Within PBEsol+U, hexagonal CsNiF3 in P63/mmc (spins alternating (0001) planes) is found to have a maximum local spin moment of 1.732 μB. In experiments on CsNiF3 (P63/mmc), the ordered moment is 2.26 μB (for Ni, neutron diffraction). Within MS1, NaGdS2 in R-3m is found to have a maximum local spin moment of 6.837 μB. CrCaF5 in Immm was studied in PBEsol (remark: doubtful: it relaxed to a cell whose proportions differ from the given one's by over 8%), where its maximum local spin moment equals 2.304 μB. CoMnO4 in P21 was studied in HSE06+D3(BJ), where its maximum local spin moment equals 2.865 μB. NbMnSe3 in P21/m was studied in HISS, where its maximum local spin moment equals 4.204 μB. NdLa3Te4Cl4 in P-1 was studied in HSE06, where its maximum local spin moment equals 2.881 μB. CdMoF6 in R-3 (-1.6% biaxial strain in the (0001) plane) was studied in r2SCAN+rVV10, where its maximum local spin moment equals 1.276 μB, its strain energy per atom equals 0.850 meV/atom and its mean in-plane stress σ∥ (positive = tensile) equals -0.662 GPa. Within r²SCAN, InV3O7 in P21/m is found to have a maximum local spin moment of 1.770 μB. Within PBEsol, NiTiO3 (nickel(II) titanate) in R-3 is found to have a maximum local spin moment of 1.511 μB and an energy relative to the R32 ordering with 88% unlike pairs of -18.57 meV/atom. Experiment gives NiTiO3 (ilmenite, R-3) an ordered moment of 2.25 μB (for Ni). Within r²SCAN, CuNpCsS3 in Cmcm (+3% uniaxial strain along [010]) is found to have a maximum local spin moment of 3.169 μB. Within PBEsol+U, γ-manganese dioxide in C2/m (remark: not the ground state) is found to have a maximum local spin moment of 3.137 μB. Experiment gives MnO2 (P42/mnm) an ordered moment of 2.34 μB (for Mn). Within HSE06, Pt2CuPbO6 in Cmmm is found to have a maximum local spin moment of 0.667 μB. Sr2UCu2S5 in C2/m (+1% uniaxial strain along [001]) was studied in r²SCAN, where its maximum local spin moment equals 2.086 μB. Within PBEsol, CoCu3 in Pm-3m (spins parallel) is found to have a maximum local spin moment of 1.294 μB, a D(E) averaged from about 0.4 eV below to about 0.4 eV above EF of 1.231 states/eV per atom and a near-EF spin polarization of -68.51 %. NiCO5 in P1 (spins parallel) was studied in r2SCAN+rVV10, where its maximum local spin moment equals 1.482 μB. FrKMnF5 in Pmmm (+3.6% shear strain between [001] and [100]) was studied in r²SCAN, where its maximum local spin moment equals 3.408 μB, its strain energy per atom equals 1.246 meV/atom and its shear stress equals 0.566 GPa.